{"formula": "magnesium aluminate spinel", "sg": "No. 227", "xc": "PBE0", "low-frequency dielectric constant": 8.0, "observed": "static permittivity = 8.18 (spinel, single crystal, at 1 MHz, two-terminal with edge corrections)"}
{"formula": "In2BP3O12", "sg": "P63/m", "xc": "PBE0", "unit cell dimension a [Å]": 8.253, "c lattice constant [Å]": 7.816, "observed": "a = 8.17, c = 7.737 Å (293 K, diffraction)"}
{"formula": "Hg3Tl2Te4", "sg": "No. 15", "xc": "HSE06 hybrid DFT", "mean atomic volume [Å³ per atom]": 34.9, "observed": "volume = 31.42 Å³/atom (293 K, diffraction)"}
{"formula": "inverse spinel magnesium ferrite", "sg": "No. 74", "xc": "B3LYP", "maximum Gamma-point phonon wavenumber with the LO-TO correction [1/cm]": 707}
{"formula": "L21 AlHfNi2", "xc": "PET-OMATPES (a learned potential that was trained on r2SCAN), at its own relaxed structure and not DFT's", "mean atomic volume [Å³ per atom]": 13.7}
{"formula": "barium magnesium fluoride", "sg": "No. 36", "xc": "LAK", "unit cell dimension a [Å]": 4.135, "b-axis lattice constant [Å]": 14.400, "c lattice constant [Å]": 5.835, "observed": "a = 4.119, b = 14.463, c = 5.812 Å (10 K, synchrotron powder diffraction, on the paper's own axes)"}
{"formula": "hcp Dy", "sg": "P63/mmc", "xc": "SCAN", "mean atomic volume [Å³ per atom]": 31.0, "observed": "volume = 31.52 Å³/atom (diffraction)"}
{"formula": "Pb2NbO8Se2Cl", "sg": "No. 4", "xc": "r2SCANh", "E_form [eV/atom]": -1.56}
{"formula": "B2 NiAl", "sg": "Pm-3m", "xc": "vdW-DF3-opt2", "mean atomic volume [Å³ per atom]": 11.9, "observed": "volume = 11.96 Å³/atom (diffraction)"}
{"formula": "Li2MoO6Te", "sg": "No. 14", "xc": "optB86b-vdW", "unit cell dimension a [Å]": 5.370, "b-axis lattice constant [Å]": 13.057, "c lattice constant [Å]": 8.447, "unit cell parameter beta [deg]": 124.84}
{"formula": "chalcopyrite lithium gallium telluride", "xc": "PBE0", "mean atomic volume [Å³ per atom]": 29.9}
{"formula": "RbTiO(AsO4)", "sg": "Pna21", "xc": "HSE06+D3", "E_form [eV/atom]": -2.27}
{"formula": "chalcopyrite copper gallium sulfide", "xc": "revPBE", "ε∞": 8.85, "observed": "electronic permittivity = 6.15 (298 K)"}
{"formula": "CaCu5-type LaNi5", "sg": "P6/mmm", "xc": "DFT-LDA", "E_form [eV/atom]": -0.27, "observed": "formation enthalpy = -161.4 kJ/mol (298 K, Al solution calorimetry)"}
{"formula": "wurtzite beryllium oxide", "sg": "No. 186", "case": "at the r²SCAN equilibrium geometry", "xc": "HISS", "theoretical minimum direct band gap [eV]": 10.85, "observed": "band gap = 10.59 eV (wurtzite)"}
{"formula": "MgCu2-type Ni2Sc", "xc": "revPBE+D3", "mean atomic volume [Å³ per atom]": 13.0, "observed": "volume = 13.72 Å³/atom (diffraction)"}
{"formula": "Ga4Bi2O9", "sg": "No. 55", "xc": "B3LYP", "isotropic modulus of rigidity [GPa]": 55.5, "isotropic modulus of elasticity E [GPa]": 139, "Poisson's ratio of a randomly oriented polycrystal": 0.256, "stiffness matrix element C11 [GPa]": 141, "stiffness matrix element C12 [GPa]": 66.8, "stiffness matrix element C13 [GPa]": 52.0}
{"formula": "SiB6", "sg": "Pm-3m", "xc": "DFT (PBE)", "E_form [eV/atom]": 0.46, "observed": "SiB6 (phase not stated): formation enthalpy = -122 kJ/mol"}
{"formula": "Pb3B3O10N", "sg": "No. 62", "case": "at the r²SCAN equilibrium geometry", "xc": "HSE06 hybrid DFT", "theoretical band gap [eV]": 4.50}
{"formula": "AlB2-type hafnium diboride", "xc": "rVV10", "bulk modulus [GPa]": 251, "observed": "bulk modulus = 222 GPa"}
{"formula": "zinc-blende beryllium telluride", "xc": "DFT (PBEsol)", "isotropic modulus of rigidity [GPa]": 40.9, "isotropic modulus of elasticity E [GPa]": 100, "Poisson's ratio of a randomly oriented polycrystal": 0.223, "stiffness matrix element C11 [GPa]": 100, "stiffness matrix element C12 [GPa]": 40.2, "stiffness matrix element C13 [GPa]": 40.2, "observed": "BeTe (F-43m): C11 = 89 GPa (film, Raman frequencies of folded acoustic phonons)"}
{"formula": "BeAlSiO4(OH)", "sg": "P21/c", "xc": "r2SCAN+D4", "E_form [eV/atom]": -2.83, "observed": "formation enthalpy = -2533 kJ/mol (euclase, 298 K)"}
{"formula": "Th3P4-type Nd3Te4", "xc": "HSE06+D3", "mean atomic volume [Å³ per atom]": 28.8, "observed": "volume = 29.95 Å³/atom (diffraction)"}
{"formula": "rock-salt strontium selenide", "xc": "PET-OMat, Reuss's bound at 300 K, on a structure that the potential relaxed and DFT didn't", "bulk modulus [GPa]": 39, "observed": "bulk modulus = 45.2 GPa (powder)"}